lithium tantalum sulfide Li₃TaS₄ [I4̄2m]; G0W0 with the Bethe-Salpeter equation (from r2SCAN) (remark: estimated for the indirect exciton, with the direct one at 3.60 eV); computed G0W0+BSE optical gap 3.41 eV
Na₄P₂Se₆ [Cmce]; G0W0 with the Wannier-Mott model (from r2SCAN) (remark: with the binding by the Wannier-Mott model); computed G0W0+BSE optical gap 3.58 eV
Cs₂GeCl₆ [Fm3̄m]; G0W0 with the Bethe-Salpeter equation (from r2SCAN); computed G0W0+BSE optical gap 3.72 eV; energy of the lowest-lying direct excitonic state at the G₀W₀+BSE level 3.72 eV; computed electron–hole binding energy counted in the optical gap E_opt 1.30 eV
Ba5Nb4O15 [P-3m1]; G0W0 with the Bethe-Salpeter equation (from r2SCAN); computed G0W0+BSE optical gap 3.87 eV; energy of the lowest-lying direct excitonic state at the G₀W₀+BSE level 3.87 eV; computed electron–hole binding energy counted in the optical gap E_opt 0.63 eV [experiment: optical gap 3.91 eV (at an unstated temperature, from the onset of diffuse reflectance, on a powder)]